Simulation summary

r²SCAN predicts that BeZnGe$_2$As$_4$ [I$\bar{4}$, No. 82] has a density of 5.09 g/cm³, an energy above competing phases of 9 meV/atom and a cohesive energy of 3.28 eV/atom. r²SCAN+rVV10 predicts that lithium hexachlorohafnate (Li$_2$HfCl$_6$) [P$\bar{3}$1m, No. 162] has a shear modulus of 21 GPa and a Young's modulus of 53 GPa. r²SCAN predicts that Pd$_6$Sn$_2$Si (palladium tin silicide) [P$\bar{6}$2m, No. 189] has a density of 10.37 g/cm³, an energy above competing phases of -25 meV/atom, a cohesive energy of 4.59 eV/atom and a states at Fermi level of 0.20 per eV per atom. G0W0 with spin-orbit coupling gives Ag$_2$InAlTe$_4$ (silver indium aluminum telluride) [I$\bar{4}$, No. 82] a theoretical band gap of 1.5 eV. r²SCAN gives Ag$_8$Ir$_8$O$_{27}$ (silver iridium oxide) [R3m, No. 160] (remark: the magnetic order is undecided) a net moment of 0.0 μB/atom. r²SCAN predicts that samarium digermanate (Sm$_2$Ge$_2$O$_7$) [Pnma, No. 62] has an energy of formation of -2.8 eV/atom. an estimate of Ce³⁺'s light (PBEsol ΔSCF and a learned potential's force constants) predicts that CaAlBO4 [Pnma] has an estimated Stokes shift of Ce³⁺ of 0.49 eV and an estimated width of each of Ce³⁺'s two emission bands at 300 K of 293 meV. r²SCAN predicts that the (112) surface plane of Cu$_6$GaGe (copper gallium germanide) [P4/mmm, No. 123] has a work function of 4.8 eV. r²SCAN+rVV10 predicts that neutral V$_\text{Tl}$ in KTlBr$_4$ (potassium thallium bromide) [I4mm, No. 107] has a change of the net moment by a vacancy of 0.00 μB. G0W0 with the Bethe-Salpeter equation (from r²SCAN) predicts that perovskite yttrium orthoscandate has a theoretical optical gap by G0W0 and the Bethe-Salpeter equation of 6.38 eV, an energy of the lowest direct exciton by G0W0 and the Bethe-Salpeter equation of 6.42 eV and a theoretical binding energy of the exciton that the optical gap counts of 0.74 eV. As measured, YScO3 (amorphous) has a band gap of 6.0 eV (film). r²SCAN gives V$_5$B$_{12}$ (vanadium boride) [P6/mmm, No. 191] an energy of formation of -0.6 eV/atom. r²SCAN gives TlCo$_2$PtO$_6$ (thallium cobalt platinum oxide) [Cmcm, No. 63] (remark: the magnetic order is undecided) a net moment of 0.0 μB/atom.